With r²SCAN, we obtain for MgZn3O4 (Pm-3m) a mean atomic volume of 10 A^3/atom.
With HSE06, we obtain for BaSnS₂ (P2₁/c) a mean atomic volume of 30 A^3/atom. When it is measured, the volume is 28.57 Å³/atom (diffraction).
Calculations on Hf₂N₂S (P-3m1) with r²SCAN yield a mean atomic volume of 14 A^3/atom.
With r²SCAN+rVV10, we obtain for K2SnAs2S6 (P-3) a mean atomic volume of 25 A^3/atom. In the lab, K2SnAs2S6 (P-3) shows a volume of 25.59 Å³/atom (293 K, diffraction).
With r²SCAN+U, we obtain for TiVO₄ (P-1) a mean atomic volume of 10 A^3/atom.
Calculations on U₃Co₂Si₇ (Cmmm) (treated as non-magnetic) with r²SCAN yield a mean atomic volume of 16 A^3/atom.
Calculations on Cu₂NiSiO₅ (C2/m) with r²SCAN+U yield a mean atomic volume of 11 A^3/atom.
Calculations on HfTa5Mo6 (Immm) with r²SCAN yield a mean atomic volume of 17 A^3/atom.
Calculations on Cu3PS4 (Pmn21) with r²SCAN yield a mean atomic volume of 17 A^3/atom. Experimentally, it has a volume of 17.52 Å³/atom (diffraction).
Calculations on Hf₂AlSi₂ (P4/mbm) with r²SCAN yield a mean atomic volume of 17 A^3/atom.
Calculations on Re₃Fe (Pm-3m) with r²SCAN yield a mean atomic volume of 14 A^3/atom.
With r²SCAN, we obtain for NaCaAsO₄ (Cmcm) a mean atomic volume of 14 A^3/atom. When NaCaAsO4 (Pnma) is measured, the volume is 14.32 Å³/atom (173 K, diffraction).
Calculations on LaAuSb₂ (P4/nmm) (treated as non-magnetic) with r²SCAN+rVV10 yield a mean atomic volume of 26 A^3/atom. Measurements on LaAuSb2 (P4/nmm) find a volume of 25.66 Å³/atom (diffraction).
With r²SCAN, we obtain for GaAlO₂ (R-3m) a mean atomic volume of 10 A^3/atom.
Calculations on BiSb₂Te₄ (R-3m) with r²SCAN+rVV10 yield a mean atomic volume of 33 A^3/atom.
Calculations on MnCoCuGe₂ (Pmma) with r²SCAN yield a mean atomic volume of 14 A^3/atom.
With r²SCAN, we obtain for Nb7S8 (P3m1) a mean atomic volume of 17 A^3/atom.
Calculations on Sb₄Te₃Se₃ (R3m) with r²SCAN+rVV10 yield a mean atomic volume of 30 A^3/atom.
With r²SCAN+rVV10, we obtain for MnGe₂Se₄ (Pnma) a mean atomic volume of 25 A^3/atom.
With r²SCAN, we obtain for B2 NiAl a mean atomic volume of 12 A^3/atom. When NiAl (Pm-3m) is measured, the volume is 11.96 Å³/atom (diffraction).
Calculations on Ni₇As (Fm-3m) with r²SCAN yield a mean atomic volume of 11 A^3/atom.
Calculations on Lu6Ni2Sn (Immm) with r²SCAN yield a mean atomic volume of 23 A^3/atom. As measured, Lu6Ni2Sn (Immm) has a volume of 22.88 Å³/atom (diffraction).
Calculations on NbBO₄ (I4₁/amd) with r²SCAN+rVV10 yield a mean atomic volume of 9 A^3/atom. In experiments on it, the volume is 8.81 Å³/atom (diffraction).
Calculations on GeSiS₄ (I-4) with r²SCAN yield a mean atomic volume of 23 A^3/atom.
With r²SCAN, we obtain for ZnNi₄O₅ (C2/m) a mean atomic volume of 9 A^3/atom.
Calculations on Ca₂Pb (Pnma) with r²SCAN yield a mean atomic volume of 33 A^3/atom.
With r²SCAN+U+rVV10, we obtain for CuFeO₃ (P2₁2₁2₁) a mean atomic volume of 10 A^3/atom.
Calculations on CaNb₃O₈ (Cm) with r²SCAN yield a mean atomic volume of 14 A^3/atom.
Calculations on Tm₂Ni₃In₅ (Cmc2₁) with r²SCAN yield a mean atomic volume of 19 A^3/atom.
With r²SCAN+U, we obtain for Pr₂NiRhO₆ (P2₁/c) a mean atomic volume of 12 A^3/atom.
Calculations on SrMg₂N₂ (P-3m1) with r²SCAN yield a mean atomic volume of 14 A^3/atom.
With r²SCAN, we obtain for Y₅Au₂ (C2/c) a mean atomic volume of 28 A^3/atom.